Computed values

Within HSE06+D3, BTe3O3F15 (#176) (biaxially strained by +3% in the (0001) plane) is found to have a volume of 16 Å³ per atom. When unstrained BTe3O3F15 (P63/m) is measured, the volume is 15.40 Å³/atom (diffraction).
Within PET-OMat-S (machine-learned potential), Zn4NiLu (#216) is found to have a volume of 16 Å³ per atom.
Within PBEsol, KZn4Bi3 (P4/mmm) is found to have a volume of 27 Å³ per atom.
CuBaPO4 (#82) was studied in PBEsol+D3(BJ), where its volume equals 16 Å³ per atom.
Hf3MgN4 (#139) ([001] axis strained uniaxially by +2.25%) was studied in PET-MAD-S 1.6 (machine-learned potential), where its volume equals 11 Å³ per atom.
AgCu7 (P-6m2) was studied in SevenNet-0 (machine-learned potential), where its volume equals 14 Å³ per atom.
Within SevenNet-l3i5 (machine-learned potential), Ni8CoFe2 (#12) is found to have a volume of 11 Å³ per atom.
Y2AuZn (Fm-3m) was studied in PET-MAD-S 1.6 (machine-learned potential), where its volume equals 23 Å³ per atom.